Simulation summary

crystal  symmetry  case  theory  remark  result  observed
HfZrGe2Se8  C222  at 2 GPa  DFT (PBEsol)  -  volume 24 A^3/atom  -
Sn<sub>2</sub>SbTaO<sub>6</sub>  Pmm2, #25  -  r²SCAN+rVV10  -  effective mass of electrons 0.64 m0  -
RuFe<sub>2</sub>Ni  P4/mmm, #123  uniaxial ε_[001] = +3%, ε<sub>⊥</sub> = 0  DFT (PBEsol)  -  D(E) averaged from about 0.2 eV below to about 0.2 eV above E<sub>F</sub> 1.521 states/eV per atom; average electron speed at the Fermi level 1.975 10⁵ m/s; spin polarization near the Fermi level -18.43 %; largest local spin magnetic moment μ<sub>spin</sub> 2.396 μ_B; σ (uniaxial, tension positive) 7.419 GPa  -
MnFe2CoNi8  P4/mmm  -4.5% uniaxial strain along [001]  DFT (PBE)  -  magnetization M 1.3 μB per atom  -
CuZn  P4/mmm, #123  -  PET-OMAD-S (machine-learned potential)  -  volume 12 A^3/atom  CuZn (Pm-3m): volume = 12.77 Å³/atom (diffraction)
ordered Ba<sub>0.5</sub>Ca<sub>0.5</sub>TiO<sub>3</sub>  Imm2, #44  +1% (100) biaxial strain  DFT (PBEsol)  -  cell parameter a 5.534 angstrom; cell parameter along the b axis 7.880 angstrom; c-axis lattice parameter 5.705 angstrom; density 4.927 g/cc; avg. NN distance r<sub>NN</sub> 2.018 angstrom; shortest O–neighbor distance in the first coordination shell 1.853 angstrom  -
ordered In<sub>0.75</sub>Ga<sub>0.25</sub>Se<sub>0.75</sub>S<sub>0.25</sub>  -  sheet, under an in-plane biaxial strain of +1.2%  revPBE+D3(BJ)  -  effective mass of electrons 0.19 m0  -
Ni3HoGe7  R-3c, #167  -  DFT (PBE)  -  E<sub>f</sub> -0.3 eV per atom  -
Mo4FeCoB4  P4/m  +2% biaxial strain in the (110) plane, other dimensions held  DFT (PBE)  -  magnetization M 0.2 μB per atom  -
tetragonal BaTiO<sub>3</sub>  -  -  GW (G0W0@LDA)  -  calculated minimum direct band gap 3.789 eV  smallest direct gap = 3.13 eV (tetragonal, single crystal, 298 K, from k^2 extrapolation, optical absorption edge)
MnCo<sub>3</sub>  R-3m, #166  -  revPBE  -  magnetization M 2.0 μB per atom  Co0.75Mn0.25 (alloy, Fm-3m): saturation moment per atom = 0.5 μB (magnetisation)
ordered Ge<sub>0.5</sub>Si<sub>0.5</sub>O<sub>2</sub>  C222<sub>1</sub>, #20  +3% (001) biaxial strain  revPBE+D3  -  volume 14 A^3/atom  -
MnGe<sub>3</sub>SSe<sub>3</sub>  Pm, #6  -  DFT (PBEsol)  doubtful  D(E) averaged from about 0.2 eV below to about 0.2 eV above E<sub>F</sub> 0.016 states/eV per atom  -
Ir4GeSi3  R3  -  vdW-DF-cx  doubtful: it includes the strain energy of another functional's geometry  E<sub>f</sub> -0.5 eV per atom  -
LiFeAs  P4/nmm  no spin  r2SCAN meta-GGA  -  D(E) averaged from about 0.4 eV below to about 0.4 eV above E<sub>F</sub> 0.589 states/eV per atom  -
RbLiMnF<sub>6</sub>  Imma, #74  -  r2SCAN meta-GGA  -  magnetization M 0.3 μB per atom  -